Calculated properties

Hf<sub>2</sub>Si<sub>2</sub>CGe<sub>3</sub> (space group #38) by PBE -> DOS within ~0.2 eV of E<sub>F</sub> 0.490 states/eV per atom
TiO<sub>2</sub> (space group #137), fixed HfO<sub>2</sub> cell by GW (G₀W₀@PBE) -> computed lowest direct band-gap energy E<sub>dir</sub> 3.232 eV; vs observed: unstrained TiO2 (anatase, I41/amd): smallest direct gap 3.98 eV (experiment quoted from earlier work)
Au<sub>2</sub>AgIn (space group #38) by r2SCAN+rVV10 -> DOS within ~0.2 eV of E<sub>F</sub> 0.299 states/eV per atom
In2Ga3AlN6 (space group P3m1), -1.6% biaxial strain in the (11-20) plane by PET-MAD-S 1.6 (machine-learned potential) -> average volume per atom 12.3 Å³/atom
In<sub>2</sub>GaAsSb<sub>2</sub> (space group #31) by PBEsol -> heat of formation -0.12 eV atom⁻¹
LaTaO<sub>4</sub> (space group #115) by GW (G₀W₀@PBE) -> computed band-gap energy 3.17 eV
ordered Mg<sub>0.375</sub>Zn<sub>0.625</sub>O (space group #6), uniaxial [001] strain of +2% by LDA -> lattice constant a 7.496 Å, b-axis lattice constant 3.203 Å, length of lattice vector c 7.706 Å, calculated density 4.756 g/cm3, ⟨d<sub>NN</sub>⟩ 1.951 Å, distance from oxygen to the closest atom in its first coordination shell 1.941 Å
zinc-blende CdTe (space group F-43m), +2.4% biaxial strain in the (001) plane by PBE -> lowest zone-center optical phonon frequency (negative if imaginary) 125.3 cm^-1